{"formula": "ordered In₀.₂₅Ga₀.₇₅Se", "sg": "No. 8", "case": "+1.5% uniaxial deformation along [100]", "xc": "PBE+D3", "theoretical band gap [eV]": 0.8}
{"formula": "D022 tantalum trialuminide", "case": "-1% uniaxial deformation along [001]", "xc": "r²SCAN", "theoretical band gap [eV]": 0.0, "expt.": "unstrained TaAl3 (I4/mmm): band gap = 0 eV (metallic, no gap)"}
{"formula": "Sn₂NiAg₅", "sg": "No. 59", "case": "biaxially strained by -1.6% in the (100) plane", "xc": "GGA-PBEsol", "theoretical band gap [eV]": 0.0}
{"formula": "Mg₂GeO₂S₂", "sg": "No. 8", "xc": "DFT-LDA", "theoretical band gap [eV]": 0.9}
{"formula": "ordered In₀.₅Ga₀.₅P", "sg": "No. 156", "xc": "PW91", "theoretical band gap [eV]": 0.6, "expt.": "In0.5Ga0.5P (phase not stated): band gap = 1.83 eV (p-type)"}
{"formula": "ordered Sc₀.₈₇₅In₀.₁₂₅N", "sg": "No. 65", "xc": "DFT-LDA", "remark": "doubtful: the gap is so narrow that the bands may be crossed or inverted", "theoretical band gap [eV]": 0.1}
{"formula": "cubic strontium titanate", "case": "+2.4% biaxial (110) strain at constant perpendicular cell length", "xc": "PBE0", "theoretical band gap [eV]": 3.9, "expt.": "unstrained SrTiO3 (Pm-3m): band gap = 3.2 eV (powder, photoelectrochemical photocurrent spectrum)"}
{"formula": "Na₂HCl", "sg": "No. 166", "case": "biaxially strained by +3% in the (0001) plane", "xc": "HSE06@PBE", "theoretical band gap [eV]": 4.9}